Computed values

At the DFT (PBEsol) level, Pt2GeSi (Pmc21, No. 26) shows a density of states within about 0.2 eV of the Fermi energy of 0.235 states/eV per atom. According to DFT (PBEsol), Na3GaF6 (Fm-3m) has a CBM effective mass of 0.56 m_0. According to PBE+D3(BJ), AlB3N4 (P-6m2) (remark: doubtful) has a heat of formation of -0.54 eV per atom. According to PET-OMAD-S (machine-learned potential), InAl3As4 (P-4m2, No. 115) (lattice fixed to that of GaAl3As4) (remark: without LO-TO splitting) has an ω_max(Γ) of 391 cm-1. At the DFT (PBEsol) level, Al2NP (R3m, No. 160) (uniaxial strain ∥ [1-100]: -1%) shows a lowest zone-center optical phonon frequency (negative if imaginary) of 145.3 cm-1. At the PET-OMat-S (machine-learned potential) level, PbGe3 (P63mc, No. 186) shows a heat of formation of 0.18 eV per atom. According to DFT (PBEsol), Pb3Sn (C2/m) (remark: without LO-TO splitting) has an ω_max(Γ) of 95 cm-1. According to DFT (PBEsol), rock-salt lanthanum monosulfide has a density of states within about 0.2 eV of the Fermi energy of 0.547 states/eV per atom and a Fermi-surface average of v_F of 7.216 10⁵ m/s. According to DFT (PBE), Li2CoCl4 (Cmmm, No. 65) (under biaxial strain of -3% in the (001) plane) (remark: doubtful) has a CBM effective mass of 7.46 m_0. According to PBE+D3, Li4AsH (I41/a) has a CBM effective mass of 0.30 m_0. According to DFT (PBEsol), a sheet of germanium monosulfide has an E_vac − E_CBM of 3.33 eV. According to optB86b-vdW, Pb2TiSnO6 (Amm2, No. 38) has a CBM effective mass of 0.36 m_0. At the MACE-MPA-0 (machine-learned potential) level, RuCoNiGe6 (P3m1, No. 156) (remark: without LO-TO splitting) shows an ω_max(Γ) of 222 cm-1. At the DFT (PBEsol) level, gallium phosphide (R-3m, No. 166) (under biaxial strain of -1% in the (11-20) plane) shows a lowest zone-center optical phonon frequency (negative if imaginary) of 65.71 cm-1. According to MACE-MPA-0 (machine-learned potential), Li2PbSn (P4/mmm, No. 123) has a V/N of 21.8 Å³/atom. According to r2SCAN+rVV10, boron phosphate (P1, No. 1) (under biaxial strain of -3% in the (001) plane) has a theoretical smallest valence-to-conduction band gap at the same k-point of 6.316 eV. At the DFT (PBEsol) level, RbYOTe (Pmm2, No. 25) shows a compression modulus of 29 GPa. At the DFT-LDA level, CoNi3GeSi3 (Pm) (+3% biaxial strain in the (010) plane) shows a density of states within about 0.2 eV of the Fermi energy of 0.300 states/eV per atom, an elastic strain energy of 6.591 meV/atom and a mean in-plane stress σ_∥ (positive = tensile) of 3.059 GPa. At the DFT-LDA level, Mn3Co3Sn2 (Amm2, No. 38) shows a density of states within about 0.2 eV of the Fermi energy of 1.363 states/eV per atom, a spin polarization near the Fermi level of -25.84 % and a maximum spin magnetic moment on a single atom of 2.166 Bohr magnetons. At the MACE-MPA-0 (machine-learned potential) level, TiW2 (Cmmm, No. 65) (+1.5% biaxial (001) strain at constant perpendicular cell length) shows an elastic strain energy of 11.77 meV/atom and a mean in-plane stress σ_∥ (positive = tensile) of 7.485 GPa. At the r2SCAN meta-GGA level, NaNbO3 (Amm2) shows a theoretical energy gap of 2.50 eV. In experiments on NaNbO3 (Pbcm), the band gap is 3.4 eV (approximate typical value). According to PET-OMat-S (machine-learned potential), Fe2CS (Pmc21, No. 26) has a heat of formation of 0.05 eV per atom. According to rVV10, Ge2V2Te5 (P-3m1, No. 164) (ordered P-3m1 structure with 43% unlike-atom pairs) has a heat of formation of -0.10 eV per atom. According to r2SCAN meta-GGA, tantala (Cmmm, No. 65) has a theoretical smallest valence-to-conduction band gap at the same k-point of 3.212 eV. In the lab, Ta2O5 (Amm2) shows a band gap of 4.0 eV (powder, diffuse reflectance). At the rev-vdW-DF2 level, ZrMoTe4 (P-6m2, No. 187) shows a ρ of 6.948 g/cm³, a nearest-neighbor distance averaged over all atoms of 2.827 Å, an a-axis length of 3.714 Å, a lattice constant c of 13.96 Å and a mean distance between the tellurium site and the 3 closest atoms of 2.827 Å. According to GFN1-xTB (tight binding), a sheet of Si3C5 (under an in-plane biaxial strain of -1.6%) has an elastic strain energy of 5.314 meV/atom and an average in-plane stress σ_2D (+ tensile, − compressive) of -2.588 N/m. At the GLLB-SC level, AlB2N3 (Cmcm, No. 63) (remark: doubtful) shows a harmonic average of the effective mass of holes over crystal directions of 1.217 m_0. At the DFT (PBEsol) level, cubic vanadium carbide (under biaxial strain of -0.8% in the (001) plane) (remark: without LO-TO splitting) shows an ω_max(Γ) of 594 cm-1. According to GFN1-xTB (tight binding), LiC6 (P6/mmm) (+3% biaxial strain in the (0001) plane) has a V/N of 9.0 Å³/atom. According to DFT (PBE), Fe2CoPd (P4/mmm, No. 123) (under biaxial strain of -4.5% in the (001) plane) has an ε_⊥ (normal to the (001) plane) of 6.551 %. According to DFT (PBE), monoclinic HfO2 (P21/c) (-0.75% biaxial strain in the (001) plane) has a V/N of 11.6 Å³/atom. In the lab, unstrained HfO2 (P21/c) shows a volume of 11.53 Å³/atom (diffraction). According to DFT (PBE), a sheet of BiSbS3 has an E_vac − E_CBM of 5.18 eV.